First-principles data

AcMgO6Re (space group P312), (11-20) surface, 10.5 Å thin film by HSEsol → conduction band minimum below the vacuum level 5.2 eV
In4P4SZn (space group R3m), (11-20) surface, 6.2 Å thin film by HSE12s → conduction band minimum below the vacuum level 4.4 eV
F6SrTe (space group C2/m), (010) surface, 9.5 Å thin film by DFT (PBEsol) → conduction band minimum below the vacuum level 3.4 eV
Bi4Sb2Se4Te5 (space group Cm), sheet, 1 layer by r2SCAN+rVV10 (remark: doubtful) → conduction band minimum below the vacuum level 4.5 eV
Ga3SeS2 (space group Cm), sheet, 2 layers by DFT-LDA (remark: doubtful) → conduction band minimum below the vacuum level 4.1 eV
Ba2Ge2OY2 (space group I4/mmm), (100) surface, 4.6 Å thin film by r2SCAN+D3(BJ) → conduction band minimum below the vacuum level 1.9 eV
AlIn2P3 (space group Cm), (010) surface, 18.3 Å thin film by HSE12 → conduction band minimum below the vacuum level 3.9 eV
Pb2SeTe (space group I41/amd), (110) surface, 8.9 Å film by HSE06 hybrid DFT → conduction band minimum below the vacuum level 3.5 eV
O5Sr2Zn3, thin film exposing the (010) face, with a thickness of about 8 Å, orientation given in the ordered crystal's own axes by r2SCAN meta-GGA → conduction band minimum below the vacuum level 2.6 eV
As5Ga4In (space group I-4m2), (100) surface, 6.1 Å thin film by r2SCAN+rVV10 → conduction band minimum below the vacuum level 4.7 eV
Br2Cl4K2S (space group I4/m), (101) surface, 17.0 Å thin film by r2SCAN meta-GGA → conduction band minimum below the vacuum level 4.5 eV
Hf2S4Se2Zr, Nb replacing Zr (NbZr) in a sheet, 1/4 substitution by TM → conduction band minimum below the vacuum level 5.3 eV
PtS3SeSn (space group Cm), 2D sheet, 3-layer stack by r2SCAN+D3(BJ) (remark: doubtful) → conduction band minimum below the vacuum level 5.1 eV
AgAl2CuTe4 (space group I-42m), (100) surface, 6.1 Å thin film by HSEsol → conduction band minimum below the vacuum level 4.3 eV
N2STi2 (space group Cmc21), (010) surface, 5.9 Å thin film by r2SCAN meta-GGA → conduction band minimum below the vacuum level 3.6 eV
F6KRh (space group R-3m), (11-20) surface, 11.3 Å thin film by HSE06 hybrid DFT (remark: doubtful: this k-mesh is coarse for a metal) → conduction band minimum below the vacuum level 8.1 eV
CaO3Sn (space group R-3), (10-11) surface, 4.5 Å thin film by r2SCAN meta-GGA → conduction band minimum below the vacuum level 1.8 eV
HgP2 (space group Pna21), (100) surface, 9.8 Å film by GAM → conduction band minimum below the vacuum level 3.4 eV
AuBiTe (space group P213), (001) surface, 6.9 Å thin film by HSE06 hybrid DFT → conduction band minimum below the vacuum level 4.3 eV
As4BeGe2Zn (space group I-4), (100) surface, 8.3 Å thin film by HSE06 hybrid DFT → conduction band minimum below the vacuum level 4.4 eV
Al2B4N5P (space group R3), 2D sheet, 1 monolayer by HSE12s (remark: doubtful) → conduction band minimum below the vacuum level 3.2 eV
Au2Se4SnSr (space group I222), (010) surface, 19.7 Å thin film by HSE06 hybrid DFT → conduction band minimum below the vacuum level 4.0 eV
CsLiPbSe2, (001) film, about 10 Å thick (on the ordered crystal's own axes), with Tl for the outermost Cs by DFT (PBEsol) → conduction band minimum below the vacuum level 3.7 eV
K2NiO2, thin film exposing the (110) face, t ≈ 11 Å, outermost Ni atoms replaced with Fe by DFT (PBEsol) → conduction band minimum below the vacuum level 3.0 eV
As2NiY2 (space group P63/mmc), (11-20) surface, 8.1 Å thin film by HSE03 → conduction band minimum below the vacuum level 3.4 eV
O3Sn2 (space group C2/m), 2D sheet, 2-layer stack by HSE06+D3(BJ) → conduction band minimum below the vacuum level 3.2 eV
CrSCl (space group Pmmn), sheet, 1 layer by r2SCAN+rVV10 → conduction band minimum below the vacuum level 5.7 eV
LiAuH2 (space group R-3m), (11-20) surface, 14.1 Å film by optB86b-vdW (remark: doubtful: the k-points may have missed a band edge, or a crossing of bands) → conduction band minimum below the vacuum level 4.1 eV
OZn (space group R3m), (11-20) surface, 4.8 Å thin film by r2SCAN meta-GGA → conduction band minimum below the vacuum level 4.1 eV [experiment: OZn (P63mc): electron affinity 4.38 eV ((11-20) face)]
stannite Ag2CdGeSe4, (100) surface, 11.7 Å thin film by DFT-LDA → conduction band minimum below the vacuum level 5.2 eV
anatase HfO2, (110) surface, 4.2 Å thin film by r2SCAN meta-GGA → conduction band minimum below the vacuum level 2.2 eV [experiment: HfO2 (phase not stated): electron affinity 2.5 eV]
Sb6SeTe8 (space group C2/m), 2D sheet, 1 monolayer by r2SCAN+D3(BJ) → conduction band minimum below the vacuum level 4.2 eV